Calculated properties

WMo4As3P2 (Cm), +2% biaxial strain in the (010) plane
functional: DFT-PBE
cell volume per atom: 16.0 Å3/atom

ordered Cd$_{0.5}$Mg$_{0.5}$S$_{0.5}$Se$_{0.5}$ (Pmm2, no. 25)
functional: DFT-PBEsol
Voigt–Reuss–Hill shear modulus: 16.23 GPa
aggregate Young's modulus Y (VRH): 44.26 GPa
Poisson's ratio (Hill): 0.363
longitudinal sound speed in the polycrystalline material: 4.313 km/s
S-wave velocity of the polycrystalline material: 1.997 km/s

Li$_{8}$GeO$_{6}$ (P6$_{3}$cm, no. 185), +3% uniaxial deformation along [1$\bar{1}$00]
functional: DFT-r2SCAN
electron effective mass m*: 0.61 m_e

In$_{2}$Ga$_{4}$AlP$_{7}$ (Imm2, no. 44)
functional: DFT-PBEsol
computed band gap E$_{g}$: 1.25 eV

TaNbCN (P3m1), +2.4% biaxial strain in the (11-20) plane, other dimensions held
functional: PET-OMat-S (machine-learned potential)
total energy per atom referenced to zero strain: 22.79 meV per atom
average in-plane stress (σ$_{xx}$ + σ$_{yy}$)/2 (tensile > 0): 10.71 GPa

ordered In$_{0.75}$Ga$_{0.25}$P (P$\bar{4}$3m, no. 215), with the lattice vectors of In$_{3}$GaAs$_{4}$
functional: DFT-PBE
bulk modulus B: 34 GPa

SrGa$_{2}$In$_{2}$ (Imm2, no. 44), biaxial ε$_{∥}$ = -1.6%, (010) plane
functional: DFT-PBEsol
electronic density of states near the Fermi level (within about 0.2 eV): 0.317 states/eV per atom

LuFeC$_{2}$ (Amm2, no. 38)
functional: DFT-PBE
cell volume per atom: 11.6 Å3/atom

PaN (Fm$\bar{3}$m, no. 225)
functional: rev-vdW-DF2
remark: doubtful
Fermi velocity averaged over the Fermi surface: 3.736 10⁵ m/s

Ag$_{5}$PS$_{4}$Cl$_{2}$ (Amm2, no. 38), biaxial ε$_{∥}$ = +1.6%, (010) plane
functional: DFT-PBE
remark: without LO-TO splitting
ω$_{max}$(Γ): 479 cm⁻¹

Co$_{3}$Pt$_{3}$Cu$_{6}$B$_{5}$ (P$\bar{6}$2m, no. 189)
functional: DFT-PBE
cell volume per atom: 10.7 Å3/atom

hexagonal Gd$_{2}$O$_{3}$ (P$\bar{3}$m1, no. 164)
functional: PBE0
largest local magnetic moment (spin contribution): 6.846 Bohr magnetons

AgCuAuSn (F$\bar{4}$3m, no. 216)
functional: WC
ΔE$_{f}$: 0.04 eV per atom

ZnGaAlSe$_{4}$ (I$\bar{4}$, no. 82), at a pressure of 0.5 GPa
functional: DFT-r2SCAN
a-axis length: 5.545 Å
lattice parameter c: 10.90 Å
volumetric mass density: 4.735 g cm⁻³
avg. NN distance r$_{NN}$: 2.410 Å
distance from aluminum to the closest atom in its first coordination shell: 2.399 Å
longest Al–neighbour distance in the first coordination sphere: 2.399 Å

SnTi3Se8 (P-4)
functional: GFN1-xTB (tight binding)
remark: doubtful: it relaxed to a cell whose proportions differ from the given one's by over 8%
hole effective mass (harmonic mean over directions): 1.829 m_e

Pb$_{2}$ZrSnO$_{6}$ (Pmm2, no. 25)
functional: vdW-DF-cx
cell volume per atom: 14.4 Å3/atom

ordered SrBr$_{1.5}$I$_{0.5}$ (P$\bar{6}$m2, no. 187), (10$\bar{1}$0) biaxial strain, ε$_{∥}$ = +2.25%, ε$_{⊥}$ = 0
functional: PET-OMAD-S+D3(BJ) (machine-learned potential)
total energy per atom referenced to zero strain: 7.224 meV per atom
average in-plane stress (σ$_{xx}$ + σ$_{yy}$)/2 (tensile > 0): 1.114 GPa

Zr3GeO8 (Immm), -1% uniaxial strain along [010]
functional: revPBE
computed direct gap E$_{g}$,dir: 2.061 eV

Sn$_{2}$Si$_{4}$C$_{3}$Ge$_{3}$ (Cm, no. 8), biaxial ε$_{∥}$ = -1.2%, (010) plane
functional: DFT-r2SCAN
cell volume per atom: 16.8 Å3/atom

Ba$_{3}$O$_{2}$Te (I4/mmm, no. 139)
functional: RPBE+D3
remark: doubtful: it includes the strain energy of another functional's geometry
ΔE$_{f}$: -1.85 eV per atom

ordered Mg$_{0.5}$Zn$_{0.5}$O (P3m1, no. 156), -1.6% uniaxial deformation along [11$\bar{2}$0]
functional: rigid-ion Morse (force field)
total energy per atom referenced to zero strain: 0.903 meV per atom
uniaxial normal stress (compression negative): -1.546 GPa

Y$_{3}$Sc$_{2}$AlN$_{6}$ (P3m1, no. 156), P3m1 site ordering, fraction of unlike pairs = 29%
functional: DFT-PBE
a-axis length: 3.301 Å
lattice parameter c: 16.03 Å
volumetric mass density: 5.132 g cm⁻³
avg. NN distance r$_{NN}$: 2.306 Å

CsRbSc2Se4 (C2/m), -1.5% uniaxial strain along [001], other dimensions held
functional: DFT (LDA)
hole effective mass (harmonic mean over directions): 0.365 m_e

Cr$_{2}$Nb$_{2}$C$_{3}$Si (P3m1, no. 156), biaxial ε$_{∥}$ = -1%, (0001) plane
functional: DFT (LDA)
perpendicular strain ε$_{⊥}$ along the (0001) normal: 0.996 %

CuI (P4/nmm)
functional: DFT (LDA)
remark: without LO-TO splitting
ω$_{max}$(Γ): 169 cm⁻¹
experimental value: CuI (F-43m): highest zone-centre phonon 133 cm⁻¹ (single crystal, 80 K, Raman)

PbGe (I-4m2), on the lattice of PbSn
functional: DFT-PBE
avg. NN distance r$_{NN}$: 3.158 Å
average Ge-site bond length (6 nearest neighbors): 3.205 Å

Mg$_{2}$YCP (P4mm, no. 99)
functional: r²SCAN+rVV10
remark: doubtful: it includes the strain energy of another functional's geometry
ΔE$_{f}$: -0.62 eV per atom

rhombohedral BiFeO$_{3}$, at a pressure of 5 GPa
functional: DFT-PBE
magnetic moment: 0.00 μB per atom
experimental value: BiFeO3 (perovskite): saturation moment per atom 0.01 μB (in a saturating field, 5 K, weak ferromagnetism of canted antiferromagnet, epitaxial film, SQUID magnetometry)

ordered Ge$_{0.5}$Sn$_{0.5}$O$_{2}$ (P$\bar{3}$m1, no. 164), at a pressure of 2 GPa
functional: HSE06@PBE
computed band gap E$_{g}$: 3.35 eV

CaHg2SnO5 (P3m1)
functional: r²SCAN+D3(BJ)
ΔE$_{f}$: -1.20 eV per atom

La$_{2}$FeAlO$_{6}$ (P4/mmm, no. 123)
functional: BLYP
computed band gap E$_{g}$: 0.00 eV

Ta (Im-3m)
functional: DFT-PBE
cell volume per atom: 18.3 Å3/atom
experimental value: volume 18.01 Å³/atom (diffraction)